Formula	Space group	System	Functional	Remark	Highest spin moment of any atom [μ_B]	experiment
NiNbO$_{4}$	P2/c	-	r2SCAN+rVV10	-	0.890	-
(100)-oriented O'3-sodium nickel oxide surface	C2/m	10.1-Å-thick slab	optB88-vdW	-	0.744	-
NaSb$_{3}$F$_{10}$	P6$_{3}$	Sb-site Pb, substituted fraction x = 1/6	PBE	-	0.129	-
alpha-Sr2VO4	I4/mmm	(001) surface, 12.6 Å film	HSE06	-	0.774	-
Sn$_{5}$SiGe$_{6}$	P31m	neutral Ge vacancy defect (site 1 of 3), simulation box of 36 atoms	B3LYP	-	0.000	-
nickel phosphorus trisulfide	C2/m	-	vdW-DF	-	1.130	ordered moment = 1.05 μB (monoclinic layered honeycomb, for Ni, quoted from earlier experiment)
Y$_{2}$TaNbO$_{8}$	C2	Y-site Ba (site 2 of 2), substituted fraction x = 1/4	PBE	-	0.127	-
Ta$_{3}$NbO$_{10}$	Cm	O-site N (site 4 of 8), N doping level: 10%	PBE	doubtful	0.464	-
TiCo$_{5}$In$_{2}$N$_{2}$	I4/mmm	-	HSE06	-	1.397	-
CrF3	R-3c	-	PBEsol+U	-	2.876	ordered moment = 3 μB (for Cr, 4.2 K)
rhombohedral chromium tribromide	-	sheet, 3 ML	rev-vdW-DF2	-	2.905	-
CoTa2O6	P42/mnm	(001) surface, 4.5 Å film	HSE06	-	2.764	-
W$_{12}$PS$_{11}$Se$_{12}$	-	sheet	PBE	-	0.175	-
WMo$_{2}$Si$_{6}$	-	(001) film, ~10 Å thick ({100} of the parent tetragonal lattice), outermost Mo replaced by Ti	PBEsol	doubtful	0.213	-
In$_{5}$AlAs$_{6}$	P3m1	neutral As vacancy defect (site 3 of 6), simulation box of 36 atoms	PBEsol0	-	0.052	-
(100)-oriented lithium manganese phosphate surface	I$\bar{4}$	4.8-Å-thick slab	LDA	-	4.545	-